Calculated properties

DFT-LDA run on AlSe, sheet, -0.75% uniaxial strain along a shortest lattice vector finished: calculated bandgap energy = 1.64 eV
GW (G₀W₀@LDA) run on aluminum antimonide, +3% (001) biaxial strain finished: calculated bandgap energy = 1.12 eV; vs expt.: unstrained AlSb (F-43m): band gap 1.62 eV (300 K)
DFT (PBE) run on Ni3PdIn2 [I4mm] finished: calculated bandgap energy = 0.00 eV
DFT (PBE) run on zirconium silicate [Pmc2_1, no. 26] finished: calculated bandgap energy = 4.42 eV; vs expt.: ZrSiO4 (body-centred tetragonal, I41/amd): band gap 6.5 eV (approximate)
HSE06@PBE run on Ge4Se3Te [Pm], -1.2% biaxial strain in the (001) plane finished: calculated bandgap energy = 0.74 eV
B3LYP run on ordered Ge0.5Si0.5O2 [P2_1, no. 4], +0.75% (001) biaxial strain finished: calculated bandgap energy = 6.07 eV
LAK run on Mg4ZrSnO8 [P2/m, no. 10], (001)-plane biaxial strain: +4.5%, cell clamped out of plane finished: calculated bandgap energy = 3.77 eV
optB88-vdW run on ScInTe3 [P3m1, no. 156] finished: calculated bandgap energy = 0.31 eV
GW (G₀W₀@PBE) run on O3-sodium cobalt oxide finished: calculated bandgap energy = 1.93 eV
MS2 run on HfIr2NiSi4 [Pm], +1.6% biaxial strain in the (010) plane, other dimensions held finished: calculated bandgap energy = 0.00 eV
HSE06 hybrid DFT run on Al2GaNP2 [P3m1, no. 156] finished: calculated bandgap energy = 0.18 eV
HSE06@PBE run on α-quartz beryllium fluoride finished: calculated bandgap energy = 10.50 eV
DFT (PBE) run on ordered NbSe1.5Te0.5 [P-6m2, no. 187], P3m1 site ordering, fraction of unlike pairs = 15% finished: calculated bandgap energy = 0.00 eV
GLLB-SC run on zirconium tetrafluoride [Ccce, no. 68], 6 GPa finished: calculated bandgap energy = 10.15 eV
HSE03 run on LaSc2S4I [P4/mmm], -2% uniaxial strain along [100] finished: calculated bandgap energy = 1.33 eV
GW (G₀W₀@PBE) run on yttrium niobate [P-4m2, no. 115] finished: calculated bandgap energy = 2.87 eV; vs expt.: YNbO4 (C2/c): optical gap 4.4 eV (luminescence excitation spectrum)
HSE06 hybrid DFT run on Al3Ta3N8 [R-3m, no. 166] finished: calculated bandgap energy = 2.43 eV
HSE06@PBE run on ordered GaTe0.5Se0.5 [P3m1, no. 156] finished: calculated bandgap energy = 0.68 eV; vs expt.: GaTe0.5Se0.5 (alloy, monoclinic, C2/m): band gap 1.8 eV (nanostructure, photoluminescence)
HSEsol run on ordered In0.25Ga0.75S [P3m1, no. 156] finished: calculated bandgap energy = 2.02 eV
DFT (PBE) run on divanadium hydride [I4_1/amd, no. 141], -2% (100) biaxial strain finished: calculated bandgap energy = 0.00 eV; vs expt.: unstrained VH0.5 (alloy): band gap 0 eV (a metal, no gap)
WC run on ordered Hf0.5Zr1.5RuN3 [P-3m1, no. 164] finished: calculated bandgap energy = 0.00 eV
SCAN run on KAuMnS2 [I-4m2, no. 119] (remark: not the ground state) finished: calculated bandgap energy = 0.61 eV
r2SCAN+rVV10 run on VMoS2Se2 [P-6m2, no. 187], 4.5 GPa finished: calculated bandgap energy = 0.00 eV
RPBE run on D022 tantalum trialuminide, with the lattice vectors of MoAl3 finished: calculated bandgap energy = 0.00 eV; vs expt.: unstrained TaAl3 (I4/mmm): band gap 0 eV (metallic, no gap)
DFT-LDA run on CdSnO3 [C2/m], -2% biaxial strain in the (001) plane finished: calculated bandgap energy = 0.54 eV; vs expt.: unstrained CdSnO3 (perovskite): band gap 3.0 eV
DFT (PBE) run on lithium antimonate [R-3, no. 148] finished: calculated bandgap energy = 2.83 eV
PBE0@PBE run on A-type Y2O3 [P-3m1], +3% biaxial strain in the (11-20) plane, other dimensions held finished: calculated bandgap energy = 6.57 eV; vs expt.: unstrained Y2O3 (cubic, Ia-3): band gap 5.6 eV
r2SCAN meta-GGA run on ZnNi2O4 [Cmcm, no. 63] (remark: not the ground state; doubtful) finished: calculated bandgap energy = 0.00 eV
HSE06@PBE run on KLaHf2O6 [Amm2, no. 38] finished: calculated bandgap energy = 5.50 eV
HSE06@PBE run on β-Si3N4 [P63/m], started as P63/m finished: calculated bandgap energy = 5.72 eV; vs expt.: Si3N4 (amorphous): band gap 5.0 eV (stoichiometric)
DFT (PBEsol) run on CrWN2 [P-6m2, no. 187], (0001)-plane biaxial strain: -1.5%, cell clamped out of plane finished: calculated bandgap energy = 0.00 eV
DFT (PBE) run on tetragonal lead titanate, -1% (110) biaxial strain finished: calculated bandgap energy = 1.95 eV